Simulation summary

Task: estimate the PET-OMAD-S (machine-learned potential) result for ordered Ge0.25Si0.75O2 (C2/m) (under biaxial strain of +2% in the (100) plane, other dimensions fixed).
Answer: E_strained − E_unstrained 13.93 meV atom⁻¹ and average of the two in-plane principal stresses (tension taken as positive) 12.99 GPa

Q: What does DFT-PBE give for LuIn2GaO6 (P-6m2) (remark: doubtful)?
A: The directional harmonic mean hole mass ⟨1/m_h*⟩⁻¹ is 1.893 m_e.

Task: estimate the DFT-HSE06 result for ordered MoS0.5Se1.5 (P-3m1).
Answer: computed E_gap 1.0 eV

Q: What does DFT-PBEsol give for ordered NiZnSb0.5As0.5 (P4mm) ([001] axis strained uniaxially by -1%)?
A: The cell volume per atom is 15 Å³ per atom.

Q: What does rev-vdW-DF2 give for Ga2B2N3P (P-6m2)?
A: The calculated density is 3.337 g/cm³, the mean distance to the closest neighbouring atom is 1.870 angstrom, the cell length a is 3.240 angstrom, the length of lattice vector c is 12.81 angstrom and the mean bond length between the Ga site and its 3 nearest neighbours is 1.870 angstrom.

Task: estimate the DFT-PBEsol result for BeNi (Pm-3m) (+1.6% biaxial strain in the (001) plane, other dimensions held) (remark: without LO-TO splitting).
Answer: top zone-centre optical mode 478 1/cm

Q: What does PET-OMat-S (machine-learned potential) give for SiGe (P-3m1) (-4.5% uniaxial strain along [0001], other dimensions held)?
A: The lowest zone-centre optic mode frequency (negative when imaginary) is 61.14 1/cm.

Q: What does DFT-r2SCAN give for a sheet of AgF2?
A: The lattice constant b is 5.939 angstrom, the mean distance to the closest neighbouring atom is 2.086 angstrom and the thickness t measured between outermost atomic centres is 1.805 angstrom.

Task: estimate the PW91 result for α-MgH2 (P42/mnm) (at 16 GPa).
Answer: directional harmonic mean hole mass ⟨1/m_h*⟩⁻¹ 0.916 m_e

Task: estimate the MACE-MPA-0+D3(BJ) (machine-learned potential) result for Cd3Be3SSe5 (P3m1).
Answer: elastic stiffness coefficient c44 1.72 GPa, Voigt-Reuss-Hill Poisson ratio ν_VRH 0.422, longitudinal wave velocity of the polycrystalline aggregate 3.950 km/s, transverse acoustic velocity v_T in polycrystalline form 1.449 km/s and Debye temperature Θ_D from the average sound velocity 175.3 K

Task: estimate the DFT-PBEsol result for a sheet of Ti2N2FBr (in-plane strain: +1.5%, biaxial) (remark: doubtful).
Answer: ionization potential (IP) 6.6 eV

Q: What does DFT-PBE give for KCl?
A: The cell volume per atom is 32 Å³ per atom.
Experimentally, it has a volume of 30.94 Å³/atom (diffraction).

Q: What does DFT-r2SCAN give for TiO2 (P3221) (under biaxial strain of +2.4% in the (0001) plane, other dimensions fixed) (remark: doubtful)?
A: The directional harmonic mean hole mass ⟨1/m_h*⟩⁻¹ is 1.743 m_e.
Measurements on unstrained TiO2 (anatase, I41/amd) find a hole mass of 0.8 m_e.

Task: estimate the PBE+D3(BJ) result for InAl2P3 (P3m1).
Answer: directional harmonic mean hole mass ⟨1/m_h*⟩⁻¹ 0.300 m_e

Task: estimate the r²SCAN+rVV10 result for NbW3S8 (Pmm2) (at the lattice parameters of NbW3Se8).
Answer: mean distance to the closest neighbouring atom 2.446 angstrom and mean bond length between the S site and its 3 nearest neighbours 2.457 angstrom

Task: estimate the DFT (LDA) result for a sheet of PbS (at the lattice parameters of SnS) (remark: doubtful).
Answer: ionization potential (IP) 4.4 eV

Task: estimate the DFT-PBE result for Ba2SnPbO6 (Fm-3m) (+1% biaxial strain in the (001) plane).
Answer: calculated density 7.355 g/cm³, mean distance to the closest neighbouring atom 2.283 angstrom, minimum first-shell distance around Ba 3.022 angstrom, distance from barium to the furthest atom in its first coordination sphere 3.045 angstrom and lattice strain Δd/d_0 of the (001) planes -0.531 %

Task: estimate the MACE-MPA-0 (machine-learned potential) result for HfSiN2O (Cc).
Answer: cell volume per atom 15 Å³ per atom

Task: estimate the DFT (LDA) result for NbMo (R-3m).
Answer: computed E_gap 0.0 eV

Task: estimate the r²SCAN+D3(BJ) result for GeSi3C3Sn (Cm).
Answer: computed E_gap 0.0 eV

Q: What does DFT-PBE give for TiMoCoAu (P4mm) (-0.8% biaxial strain in the (001) plane)?
A: The lattice strain Δd/d_0 of the (001) planes is 1.022 %.

Task: estimate the DFT-r2SCAN result for delta-HfH2.
Answer: lowest zone-centre optic mode frequency (negative when imaginary) 1065 1/cm

Q: What does MACE-MPA-0 (machine-learned potential) give for ordered Sc0.5Al0.25Ga0.25N (P3m1)?
A: The cell volume per atom is 13 Å³ per atom.

Task: estimate the MACE-MPA-0 (machine-learned potential) result for a sheet of HfSnS2Se2.
Answer: ΔH_f -0.9 eV per atom